When WTiC (space group P3m1) is calculated with MACE-MPA-0 (machine-learned potential) (remark: without LO-TO splitting), the highest optical phonon frequency at Γ is 544 cm⁻¹.

When Al2CuAg (space group P3m1) is calculated with r2SCAN meta-GGA, the basal-plane resistivity scaling figure of merit (ρ0λ) is 11.34 10⁻¹⁶ Ω m², the out-of-plane (c-axis) ρλ product is 12.68 10⁻¹⁶ Ω m², the Poisson's ratio (Voigt–Reuss–Hill average) is 0.361, the polycrystalline longitudinal sound velocity is 4.961 km s⁻¹, the transverse acoustic velocity vT in polycrystalline form is 2.314 km s⁻¹ and the Debye temperature from elastic wave velocities is 314.0 K.

We ran AM05 on NbVCB (space group P3m1) (at the lattice parameters of VNbCN) and found that its near-Fermi-level density of states (DOS, window half-width ≈ 0.2 eV) is 0.505 states/eV per atom and its Fermi-surface average of vF is 4.092 10⁵ m/s.

When Hf2NbCN2 (space group P3m1) (on the lattice of Hf2ZrCN2) is calculated with DFT (PBEsol), the average distance from each atom to its closest neighbor is 2.248 Å and the average distance from the Nb site to its 6 nearest neighbors is 2.283 Å.

Experimentally, unstrained AlN (P63mc) has a volume of 10.43 Å³/atom (diffraction). We ran DFT (PBE) on wurtzite AlN (space group P63mc) (+2% biaxial strain in the (0001) plane) and found that its mean atomic volume is 10.9 Å3/atom.

We ran DFT (PBEsol) on Al2GaN3 (space group I-4m2) and found that its G_Hill is 114.3 GPa, its modulus of elasticity (Hill average) is 287.5 GPa, its C11 is 390.5 GPa, its C12 is 49.34 GPa and its C13 is 155.5 GPa.

When HfSiC2 (space group R3m) (uniaxial [0001] strain of +2%) is calculated with optB88-vdW, the ΔE vs. the undeformed cell is 5.186 meV atom⁻¹ and the applied uniaxial stress (σ > 0 for tension) is 6.357 GPa.

We ran PET-OMAD-S (machine-learned potential) on TiSiC2 (space group P3m1) and found that its enthalpy of formation is -0.10 eV/atom.

We ran PBE+D3(BJ) on HAlO2 (space group Pmn21) (+3% biaxial strain in the (001) plane) (remark: doubtful) and found that its direction-averaged hole mass mh (harmonic mean) is 1.923 m0.

When InScN2 (space group R3m) is calculated with DFT (PBEsol), the calculated density is 5.286 g cm⁻³, the average distance from each atom to its closest neighbor is 2.101 Å, the length of lattice vector a is 3.483 Å, the lattice parameter c is 16.85 Å and the average distance from the Sc site to its 4 nearest neighbors is 2.095 Å.

We ran r2SCAN meta-GGA on Ru2YSi2 (space group I4/mmm) and found that its mean atomic volume is 16.5 Å3/atom.

We ran r2SCAN meta-GGA on VInBa2O6 (space group Fm-3m) and found that its electron effective mass m* is 2.24 m0.